Calculated properties

* tetragonal LaOF in P4/nmm: DFT-r2SCAN mass per unit volume 6.05 g/cm³, energy relative to competing phases 91 meV/atom, E_coh 6.62 eV/atom [experimental value: LaOF (phase not stated): density = 6.02 g/cm³]
* K₃B₆O₁₀Br in R3m: DFT-r2SCAN theoretical minimum direct band gap 5.93 eV
* NaLuO₂ in R-3m: DFT-HSE06 theoretical minimum direct band gap 5.58 eV
* TlVMo3S8 in P63/mmc: DFT-HSE06 theoretical minimum direct band gap 1.85 eV
* zincblende GaAs in F-43m: DFT-r2SCAN enthalpy of formation -0.45 eV/atom [experimental value: formation enthalpy = -71 kJ/mol (298 K)]
* Zn₄TeS₃ in P-43m: r2SCAN+rVV10 mass per unit volume 4.71 g/cm³, energy relative to competing phases 54 meV/atom, E_coh 3.12 eV/atom
* Ba₂LuPaO₆ in Fm-3m: DFT-r2SCAN ion-clamped dielectric constant (r²SCAN) 4.13
* RhTe₂ in Pa-3: r2SCAN+rVV10 enthalpy of formation -0.46 eV/atom
* NaBaSb in P4/nmm: DFT-r2SCAN mass per unit volume 4.39 g/cm³, energy relative to competing phases 21 meV/atom, E_coh 2.94 eV/atom
* Cr₃IrO₆F₂ in Cmmm: DFT-r2SCAN enthalpy of formation -2.13 eV/atom
* Li₂LuScTe₄ in P-3m1: DFT-HSE06 theoretical minimum direct band gap 2.16 eV
* B3P3N8 in P-6: DFT-PBE mass per unit volume 3.33 g/cm³, energy relative to competing phases 173 meV/atom, E_coh 5.61 eV/atom
* ThI3Br in P41: r2SCAN+rVV10 net magnetic moment μ 0.00 μB per atom
* PtCu₂Te in F-43m, spin-restricted: DFT-r2SCAN enthalpy of formation 0.20 eV/atom
* Tl2Ba2CuO6 in I4/mmm: DFT-r2SCAN V/N 16.0 Å³ per atom [experimental value: Tl2Ba2CuO6 (Cmce): volume = 15.87 Å³/atom (diffraction)]
* CsAg₂F₅ in C2/c: r2SCAN+rVV10 V/N 17.8 Å³ per atom
* Co₃CrO₈H₄ in R3: r2SCAN+rVV10 V/N 6.7 Å³ per atom
* SrRhC₂ in Amm2: DFT-r2SCAN mass per unit volume 5.73 g/cm³, energy relative to competing phases 27 meV/atom, E_coh 5.78 eV/atom, DOS at the Fermi level 0.21 per eV per atom
* Mg₂HgZnPo₄ in Pmn2₁: r2SCAN+rVV10 shear modulus of elasticity 11 GPa, tensile modulus 31 GPa
* Li₅AlSi in R3m: DFT-PBE mass per unit volume 1.39 g/cm³, energy relative to competing phases 5 meV/atom, E_coh 2.51 eV/atom, DOS at the Fermi level 0.18 per eV per atom
* RbCd₄As₃ in P4/mmm: DFT-HSE06 bulk modulus K at the HSE06 level 28 GPa, shear modulus (HSE06) 11 GPa, HSE06 Young's modulus 30 GPa
* RuIO₆ in R-3: DFT-r2SCAN mass per unit volume 5.99 g/cm³, energy relative to competing phases 110 meV/atom, E_coh 3.52 eV/atom
* Rb2Np3O9 in P4/mmm: the learned potential PET-OMATPES, at its own relaxed structure and not DFT's MLIP-relaxed volume 16.54 Å³ per atom, MLFF-predicted E_form after MLFF relaxation -3.001 eV/atom, MLIP energy above competing phases (MLIP-relaxed structures) 82 meV/atom
* Mn₂SnO₆ in P4₂/mnm: r2SCAN+U mass per unit volume 5.88 g/cm³